Simulation summary

When CsRuF3 (space group P4/mmm) is calculated with r²SCAN linear response, the spin-wave bandwidth (linear response) is 93 meV, the linear-response Curie–Weiss temperature ΘCW is -618 K and the magnon velocity vm calculated by the linear-response method is 41.0 km s⁻¹. We ran PBE on NbNiGa (space group Cmcm) and found that its density is 8.63 g/cm^3, its signed distance to the hull of all other phases (positive above) is -17 meV atom⁻¹, its cohesive energy of the solid is 5.17 eV atom⁻¹ and its N(EF) is 1.07 per eV per atom. When CsYMnTe3 (space group Cmcm) is calculated with r²SCAN+rVV10, the formation energy per atom is -1.3 eV atom⁻¹. We ran r2SCAN on Mn3Os (space group P4/mmm) and found that its largest local moment is 3.61 μB, its volume magnetization μ0M is 0.81 T, its magnitude of the spin polarisation of the Fermi-level density of states is 17 % and its min(E_non-FM) − EFM is -468 meV per magnetic atom. When KTe (space group P63/mmc) is calculated with PBE, the density is 3.21 g/cm^3, the signed distance to the hull of all other phases (positive above) is -7 meV atom⁻¹ and the cohesive energy of the solid is 2.49 eV atom⁻¹. We ran r²SCANh on La2BiH3 (space group C2/m) and found that its average volume per atom is 19 Å3/atom. We ran r²SCAN with independent particles and HSE06's gap, at long wavelengths on RbBF4 (space group I41/amd) (gap: HSE06, wavelength: 280, thickness: 500) and found that its static refractive index in the independent-particle approximation is 1.37 and its static birefringence Δn (IPA) is 0.000. When RbBF4 (Pnma) is measured, the refractive index is 1.333 (at 589 nm). When Mg2SbN3 (space group Cm) is calculated with r2SCAN, the density is 4.26 g/cm^3, the signed distance to the hull of all other phases (positive above) is 62 meV atom⁻¹ and the cohesive energy of the solid is 3.86 eV atom⁻¹. When NaTlO2 (space group R-3m) is calculated with r²SCANh, the calculated Eg is 1.8 eV. We ran optB86b-vdW on BrCl (space group Cmcm) and found that its formation energy per atom is -0.2 eV atom⁻¹. When HfN2 (space group P63/mmc) is calculated with an optimally tuned hybrid (PBE-based), the short-range HFX fraction αSR (tuned) is 20.4 % and the spread of the Wannier function used for tuning is 1.67 Å². When Cr5RuB4 (space group P4/m) is calculated with PBE, the compression modulus is 303 GPa. We ran HSE06 on Cr2TaWO8 (space group P2) and found that its calculated lowest direct bandgap is 0.64 eV. We ran r²SCAN+rVV10 on RbCuBr2Cl3 (space group C2/c) and found that its largest local moment is 0.57 μB, its volume magnetization μ0M is 0.00 T and its min(E_non-FM) − EFM is -2 meV per magnetic atom. When Mn2FeF6 (space group Cmmm) is calculated with r²SCAN+U, the formation energy per atom is -2.8 eV atom⁻¹. We ran PBEsol, harmonic on Cs2AgTeCl (space group P-6m2) (element: Ag) and found that its lowest Γ-point optical phonon frequency (PBEsol, negative if imaginary) is 42 cm^-1, its highest zone-centre vibrational frequency in PBEsol neglecting LO–TO splitting is 140 cm^-1, its min ωph(q) over cell-doubling q (PBEsol, < 0 if imaginary) is 21 cm^-1, its largest imaginary phonon frequency from PBEsol (shown as negative, 0 if none) is 0 cm^-1, its maximum phonon frequency (PBEsol) is 154 cm^-1 and its average phonon frequency (PBEsol) is 76 cm^-1. We ran r²SCAN+U on Cd2CoO4 (space group Fd-3m) and found that its average volume per atom is 13 Å3/atom. We ran DD-r²SCANH with spin-orbit coupling on Ba2Zn3As2O2 (space group I4/mmm) and found that its calculated Eg is 1.1 eV. We ran r2SCAN on Y2Ga3 (space group Cmcm) and found that its formation energy per atom is -0.8 eV atom⁻¹. When CaNb3O6 (space group P-62m) is calculated with r2SCAN, the formation energy per atom is -2.8 eV atom⁻¹. We ran HSE06 on BaSiN2 (space group I222) and found that its formation energy per atom is -1.1 eV atom⁻¹. When Au3AsSe (space group R3m) is calculated with r²SCAN+D4, the density is 11.05 g/cm^3 and the N(EF) is 0.105 per eV per atom. When 2H-AgGaO2 is calculated with HSE06, the net spin moment is 0.0 μ_B/atom. When β-CuSCN (space group P63mc) is calculated with PBE, the average volume per atom is 18 Å3/atom. When CuSCN (Pbca) is measured, the volume is 16.53 Å³/atom (diffraction).